Formula & Space group & System & Functional & Remark & Result & experiment \\
\hline
TiTaCo & Fmmm & - & LDA & - & electronic DOS in a window of about ±0.4 eV centered on the Fermi energy 1.205 states/eV per atom & - \\
Hf2TeSe & Pmc2_1 & - & optB86b-vdW & - & electronic DOS in a window of about ±0.4 eV centered on the Fermi energy 0.365 states/eV per atom & - \\
Cd4Ag & I4/m & - & rSCAN & - & electronic DOS in a window of about ±0.4 eV centered on the Fermi energy 0.328 states/eV per atom & - \\
ZrPdGa & P6_3/mmc & - & LDA & - & electronic DOS in a window of about ±0.4 eV centered on the Fermi energy 0.515 states/eV per atom & - \\
Ag2SnP2 & P-3m1 & - & WC & - & electronic DOS in a window of about ±0.4 eV centered on the Fermi energy 0.406 states/eV per atom & - \\
La2Lu2Ge2O & I4/mmm & - & HSE06 & - & electronic DOS in a window of about ±0.4 eV centered on the Fermi energy 0.598 states/eV per atom & - \\
YInN & P3m1 & 2 + 2 superlattice & GGA-PBEsol & - & electronic DOS in a window of about ±0.4 eV centered on the Fermi energy 0.403 states/eV per atom & - \\
A15 Nb3Te & - & - & LDA & - & electronic DOS in a window of about ±0.4 eV centered on the Fermi energy 0.538 states/eV per atom & - \\
YGa2 & Fd-3m & - & MS0 & - & electronic DOS in a window of about ±0.4 eV centered on the Fermi energy 0.424 states/eV per atom & - \\
C49 TiSi2 & Cmcm & - & TASK & - & electronic DOS in a window of about ±0.4 eV centered on the Fermi energy 0.241 states/eV per atom & - \\
YTaN2 & P6_3/mmc & - & HSE06 & - & electronic DOS in a window of about ±0.4 eV centered on the Fermi energy 0.022 states/eV per atom & - \\
α-Ta2C & - & - & r²SCAN+SOC & - & electronic DOS in a window of about ±0.4 eV centered on the Fermi energy 0.220 states/eV per atom & - \\
LaTaFeSn2 & Cmme & 1 + 1 superlattice & r²SCAN & - & electronic DOS in a window of about ±0.4 eV centered on the Fermi energy 0.550 states/eV per atom; near-EF spin polarization 2.38 %; maximum site-projected spin moment 2.958 μ_B & - \\
Sc3BiSeS & Pmmm & 1 + 1 superlattice & MGGAC & - & electronic DOS in a window of about ±0.4 eV centered on the Fermi energy 0.517 states/eV per atom & - \\
Mo2Ag2CuAl3 & P4mm & - & r²SCAN+rVV10 & doubtful: the average over energy may be far from the value at the Fermi level itself, and can even change the other way & electronic DOS in a window of about ±0.4 eV centered on the Fermi energy 0.559 states/eV per atom & - \\
Fe3Ge & Pm-3n & - & LDA & - & electronic DOS in a window of about ±0.4 eV centered on the Fermi energy 0.897 states/eV per atom; near-EF spin polarization 2.57 %; maximum site-projected spin moment 2.036 μ_B; MCA energy (positive for easy-axis anisotropy) 0.000 meV/atom; MAE per unit volume (positive for easy-axis anisotropy) 0.000 MJ/m³; orbital magnetic moment of the most magnetic element 0.051 μ_B & Fe3Ge (Pm-3m): ordered moment = 2.2 μB (for Fe, by magnetisation measurements) \\
TaSeS & R3m & 2 + 2 superlattice & SCAN+rVV10 & - & electronic DOS in a window of about ±0.4 eV centered on the Fermi energy 0.620 states/eV per atom & - \\
CsErS2 & R-3m & - & LDA & - & electronic DOS in a window of about ±0.4 eV centered on the Fermi energy 2.136 states/eV per atom; near-EF spin polarization -94.94 %; maximum site-projected spin moment 2.697 μ_B & - \\
HfZrGe4 & Amm2 & 1 + 1 superlattice & BLYP & - & electronic DOS in a window of about ±0.4 eV centered on the Fermi energy 0.296 states/eV per atom & - \\
CVMo & P3m1 & 3 + 3 superlattice & r²SCAN & - & electronic DOS in a window of about ±0.4 eV centered on the Fermi energy 0.515 states/eV per atom & - \\
Hf2InC & R-3m & - & r²SCAN+SOC & - & electronic DOS in a window of about ±0.4 eV centered on the Fermi energy 0.248 states/eV per atom & - \\
YGaSiGe & P4/mmm & 1 + 1 superlattice & LDA & - & electronic DOS in a window of about ±0.4 eV centered on the Fermi energy 0.399 states/eV per atom & - \\
NiIr2Si2 & P-3m1 & - & r²SCAN & - & electronic DOS in a window of about ±0.4 eV centered on the Fermi energy 0.438 states/eV per atom & - \\
Co3Ga & I4/mmm & - & MS-PBEl & - & electronic DOS in a window of about ±0.4 eV centered on the Fermi energy 0.564 states/eV per atom; near-EF spin polarization -35.82 %; maximum site-projected spin moment 1.563 μ_B & - \\
MoAs2 & Cmc2_1 & - & GGA-PBEsol & - & electronic DOS in a window of about ±0.4 eV centered on the Fermi energy 0.262 states/eV per atom & - \\
L12 TiPt3 & Pm-3m & - & rev-vdW-DF2 & doubtful: the average over energy may be far from the value at the Fermi level itself, and can even change the other way & electronic DOS in a window of about ±0.4 eV centered on the Fermi energy 0.799 states/eV per atom & - \\
Zr3Ta3Al2 & R32 & - & r²SCAN & - & electronic DOS in a window of about ±0.4 eV centered on the Fermi energy 1.127 states/eV per atom & - \\
RhZn2Ga & P21/m & - & r²SCAN & - & electronic DOS in a window of about ±0.4 eV centered on the Fermi energy 0.328 states/eV per atom & - \\
SrPt2Sb2 & P4/nmm & - & r²SCAN & - & electronic DOS in a window of about ±0.4 eV centered on the Fermi energy 0.462 states/eV per atom & - \\
Ca2AgMg & P2_1/m & - & HSE06 & - & electronic DOS in a window of about ±0.4 eV centered on the Fermi energy 0.618 states/eV per atom & - \\
Er2B3C2 & Cmmm & - & HISS & - & electronic DOS in a window of about ±0.4 eV centered on the Fermi energy 0.211 states/eV per atom; near-EF spin polarization 6.07 %; maximum site-projected spin moment 3.009 μ_B & - \\
TaVIr2 & P4/mmm & 4 + 4 superlattice & SOGGA & - & electronic DOS in a window of about ±0.4 eV centered on the Fermi energy 0.925 states/eV per atom & - \\